Simulation summary

Compound  Space group  Case  Method  Remark  Result  observed
orthorhombic Nb₃KO₈  Cmcm  -  DFT-HSE06  -  ΔHf -2.72 eV atom⁻¹  -
gamma-Si₃N₄  Fd-3m  -  LAK  -  volume 8.3 Å³ per atom  Si3N4 (P63/m): volume = 10.40 Å³/atom (295 K, diffraction)
delafossite InAgO₂  R-3m  -  BEEF-vdW  -  volume 15.6 Å³ per atom  volume = 14.63 Å³/atom (diffraction)
LiH  Fm-3m  -  HSEsol  -  electronic part of the relative permittivity (εel) 4.11  electronic permittivity = 3.6 (low temperature)
K2ZnSn2Se6  P4/ncc  -  RPBE  it relaxed far from the starting structure  volume 36.3 Å³ per atom  volume = 29.55 Å³/atom (293 K, diffraction)
monazite-type SrSeO₄  -  -  DFT-r2SCAN  -  calculated minimum direct band gap 4.68 eV  -
orthorhombic Ga₂Na₂GeS₆  Fdd2  structure from r2SCAN relaxation  r2SCAN with independent particles and HSE06's gap, where absorption reaches 1 per μm  -  calculated optical bandgap 4.02 eV  band gap = 3.29 eV (orthorhombic)
orthorhombic ZrGeTe₄  Cmc2₁  -  HSEsol  -  calculated minimum direct band gap 0.86 eV  -